Calculated properties

We ran HSE06@PBE on the SnCd2F6 (100) surface in No. 139 (7.9-Å-thick slab) and found that its calculated minimum vertical band gap is 3.272 eV. We ran DFT (LDA) on the LiBiO3 (11-20) surface in No. 167 (8.1-Å-thick slab) and found that its calculated minimum vertical band gap is 0.230 eV. In the lab, bulk LiBiO3 (Pccn) shows an optical gap of 1.63 eV (diffuse reflectance). When the ordered GaP0.5As0.5 (100) surface in No. 31 (5.9-Å-thick slab) is calculated with DFT-r2SCAN, the calculated minimum vertical band gap is 0.537 eV. In the lab, GaP0.5As0.5 (alloy, F-43m) shows a smallest direct gap of 2.04 eV (polycrystal, 1e+17 carriers per cm³, 300 K, electroreflectance). We ran DFT-PBE on the SnO2 (0001) surface in No. 154 (10.6-Å-thick slab) and found that its calculated minimum vertical band gap is 1.735 eV. In experiments on bulk SnO2 (P42/mnm), the band gap is 3.47 eV (298 K). When the SrBiO2Cl (100) surface in No. 63 (5.7-Å-thick slab) is calculated with PBE+D3(BJ), the calculated minimum vertical band gap is 2.174 eV. Experimentally, bulk SrBiO2Cl (Cmcm) has a band gap of 3.5 eV (powder). When the rock-salt LiI (001) surface (8.9-Å-thick slab) is calculated with HSE06@PBE, the calculated minimum vertical band gap is 5.278 eV. Experiment gives bulk LiI (NaCl structure, Fm-3m) a band gap of 6.1 eV. We ran optB88-vdW on the β-PtI2 (110) surface (10.3-Å-thick slab) and found that its calculated minimum vertical band gap is 0.479 eV. We ran DFT (LDA) on the In2CS (11-20) surface in No. 160 (11.5-Å-thick slab) and found that its calculated minimum vertical band gap is 0.307 eV. When GaBAsSb in R3m is calculated with HSE06@PBE, the calculated minimum vertical band gap is 1.480 eV. We ran PBE0@PBE on the beta-cristobalite SiO2 (110) surface in No. 122 (10.6-Å-thick slab) and found that its calculated minimum vertical band gap is 6.497 eV. When bulk SiO2 (P42/mnm) is measured, the optical gap is 8.75 eV (single crystal, 290 K, optical absorption threshold). When the Al3As2Sb (11-20) surface in No. 156 (4.2-Å-thick slab) is calculated with HSE06@PBE, the calculated minimum vertical band gap is 2.548 eV. When a (111) film of SrF2 (about 10 Å thick) is calculated with DFT-PBE, the calculated minimum vertical band gap is 6.585 eV. When the wurtzite GaP (11-20) surface (3.8-Å-thick slab) is calculated with DFT-PBE, the calculated minimum vertical band gap is 2.085 eV. Measurements on GaP (P63mc) find a band gap of 2.19 eV (nanostructure, film, 10 K, photoluminescence excitation). When SnPtS4 in No. 10 is calculated with DFT (LDA), the calculated minimum vertical band gap is 0.988 eV. When Sb2SeTe2 in No. 160 is calculated with PBE+D4 (remark: doubtful: the gap is so narrow that the bands may be crossed or inverted), the calculated minimum vertical band gap is 0.109 eV. Measurements on Sb2SeTe2 (alloy, R-3m) find a band gap of 0.38 eV (4.2 K, infrared transmission). We ran DFT-HSE06 on the ordered Ga0.5Al0.5N (11-20) surface in No. 156 (9.4-Å-thick slab) and found that its calculated minimum vertical band gap is 3.614 eV.